At the PBEsol+DMFT level, the titanium chromium arsenide TiCrAs (space group P$\bar{6}$2m) shows a largest screened d-shell local moment in the paramagnetic phase of 0.391 Bohr magnetons, a largest instantaneous d-shell magnetic moment of 2.013 Bohr magnetons and a ratio of the quasiparticle effective mass to the band mass of 1.363.

At the LDA level, MnFe$_{3}$PdCo$_{5}$ intermetallic (space group Pmm2) (remark: doubtful) shows an electronic DOS in a window of about ±0.2 eV centered on the Fermi energy of 1.578 states/eV per atom, an electron spin polarization in an energy window around E$_{F}$ of -8.40 % and a highest spin moment of any atom of 2.292 Bohr magnetons.

According to HSE06, Nb2WVO8 (space group Cmmm) (remark: not the ground state) has a highest spin moment of any atom of 1.552 Bohr magnetons.

At the LDA level, U$_{2}$Ni$_{2}$In intermetallic (space group P4/mbm) (+2.4% biaxial strain in the (001) plane, other dimensions held) shows a calculated energy gap of 0.00 eV.

At the MACE-MPA-0 (machine-learned potential) level, C1 Mo2 N3 Nb2 (space group P3m1) (-1.2% uniaxial strain along [0001]) shows a volume per atom of 10.7 Å3/atom.

At the r2SCAN level, SrNbNO2 (space group P4mm) shows an arithmetic mean of the Voigt and Reuss shear moduli of 54.22 GPa, a Hill-averaged Young's modulus of 136.3 GPa, an E − E(Ima2) of 23.61 meV/atom, an isotropic Poisson ratio (VRH) of 0.257 and a longitudinal sound velocity v$_{l}$ (polycrystalline) of 5.555 km s⁻¹.

According to PET-OMat-S (machine-learned potential), infinite-layer GdNiO$_{2}$ (at 4 GPa) has a volume per atom of 11.9 Å3/atom.

At the PBEsol level, Ca4Ti3O10 (space group I4/mmm) shows an E$_{form}$ of -3.21 eV per atom. As measured, Ca4Ti3O10 (Pbca) has a formation enthalpy of -5664.7 kJ/mol (298 K).

At the PBEsol level, Co$_{3}$FePdNi$_{3}$ intermetallic (space group P4mm) shows an E$_{form}$ of 0.04 eV per atom.

At the SOGGA level, the manganese germanide Mn$_{3}$Ge (space group P6$_{3}$/mmc) (at 8 GPa) shows a total magnetic moment per atom of 1.03 μB/atom. Experimentally, Mn3Ge (D0_22, I4/mmm) at ambient pressure has a saturation moment per atom of 0.23 μB (298 K, composition Mn3.4Ge).

According to DD-RSH-CAM, fergusonite yttrium niobate (space group C2/c) (-2.25% biaxial strain in the (010) plane) has a calculated energy gap of 6.35 eV. When YNbO4 (C2/c) is measured, the optical gap is 4.4 eV (at an unstated temperature, from Tauc plots of transmittance, on a single crystal).

At the PET-OMat-S+D3(BJ) (machine-learned potential) level, Al1 As2 B1 Ga1 P1 (space group P1) (P1 order with 56% unlike pairs) shows a volume per atom of 18.6 Å3/atom.

According to SevenNet-l3i5 (machine-learned potential), Ti$_{3}$VMo$_{4}$Pd$_{4}$ intermetallic (space group P$\bar{1}$) has a configurational energy (I4mm ordering taken as zero) of -4.088 meV/atom.

According to MACE-MPA-0 (machine-learned potential), Rh2RuAl4 (space group R3m) has an E$_{form}$ of -0.39 eV per atom.

According to PBEsol, Pd$_{9}$NiAg$_{2}$ intermetallic (space group P4/mmm) (on the lattice of Pd9NiIn2) has an average nearest-neighbor distance of 2.728 angstrom and an avg. NN distance at the Ag site (12 neighbors) of 2.791 angstrom.

According to optB88-vdW, As2STe2 (space group R-3m) (on the lattice of Sc2STe2) has a calculated energy gap of 0.56 eV.

According to HSE06, As4 B1 Ga1 K6 (space group C2) has a volume per atom of 35.0 Å3/atom.

At the r2SCAN level, Cu2 Ge1 Sb2 (space group I$\bar{4}$2d) shows an electronic DOS in a window of about ±0.2 eV centered on the Fermi energy of 0.111 states/eV per atom.

At the PBEsol level, strontium peroxide (space group Pnma) (+1% biaxial strain in the (010) plane) shows a length of lattice vector a of 8.225 angstrom, a b-axis length of 4.836 angstrom, a unit-cell parameter c of 5.204 angstrom, a ρ$_{calc}$ of 3.839 g/cm^3, an average nearest-neighbor distance of 1.828 angstrom and a minimum first-shell distance around Sr of 2.508 angstrom. Experiment gives unstrained SrO2 (I4/mmm) a density of 4.78 g/cm³.

At the rSCAN level, the magnesium yttrium manganese sulfide Mg$_{2}$Y$_{2}$MnS$_{6}$ (space group C2/m) shows a highest spin moment of any atom of 4.437 Bohr magnetons.

According to rev-vdW-DF2, Ge3 Te4 (space group R$\bar{3}$m) has an E$_{form}$ of -0.06 eV per atom.

According to PBEsol, the cobalt nickel arsenide Co$_{2}$Ni$_{9}$As (space group P4/mmm) has an electronic DOS in a window of about ±0.4 eV centered on the Fermi energy of 1.286 states/eV per atom, an electron spin polarization in an energy window around E$_{F}$ of -58.49 % and a highest spin moment of any atom of 1.701 Bohr magnetons.

According to rVV10, carbon disulfide (space group P4$_{2}$/mnm) has an elastic constant C$_{33}$ of 11.25 GPa and an elastic constant C$_{44}$ of 3.30 GPa.

At the rVV10 level, C$_{4}$HN$_{5}$ (space group P2$_{1}$/c) (+1.6% biaxial strain in the (010) plane) (remark: doubtful) shows a harmonic mean of the directional hole effective masses of 5.983 m₀.